First-principles data

3C-silicon carbide [F-43m], -3% biaxial strain in the (110) plane / PBEsol0 / theoretical band gap: 2.5 eV; vs lab value: unstrained SiC (3C, F-43m): band gap = 2.2 eV (bulk)
tetragonal lead aluminum zirconium selenide PbAl2ZrSe6 [I-42m] / HSE06 / theoretical band gap: 0.4 eV
InBPSb [Pmm2] / HSE03 / theoretical band gap: 0.0 eV
NaMgHCl2 [P2/m] / HSE06@PBE / theoretical band gap: 5.4 eV
monoclinic ordered Sn0.5Ge0.5Se0.25Te0.75 [Pm], -2.25% uniaxial strain along [100] / HSE06@PBE (remark: doubtful: the step to a band edge, which was taken from another method's bands, may not hold here) / theoretical band gap: 0.4 eV
2H-tungsten disulfide [P63/mmc] / GFN1-xTB (tight binding) / theoretical band gap: 1.8 eV; vs lab value: band gap = 1.4 eV (indirect, bulk)
rhombohedral lanthanum gallate / HSE06@PBE / theoretical band gap: 5.7 eV; vs lab value: LaGaO3 (Pnma): band gap = 4.4 eV
orthorhombic ordered Mg0.625Cd0.375S [P222], +1% uniaxial strain along [100], other dimensions held / HSE06@PBE / theoretical band gap: 3.4 eV
tetragonal titanium cobalt antimonide Ti5CoSb2 [I4/mcm], +3% biaxial strain in the (100) plane / PBE / theoretical band gap: 0.0 eV
trigonal intermetallic RhPt2 [P-3m1], +1.5% biaxial strain in the (0001) plane / PBE / theoretical band gap: 0.0 eV
hexagonal Tl3I2Br [P-6m2] / PBEsol / theoretical band gap: 1.5 eV
tetragonal lead magnesium molybdenum oxide Pb2MgMoO6 [I4/m], -3% biaxial strain in the (001) plane, other dimensions held / HSE06@PBE / theoretical band gap: 2.7 eV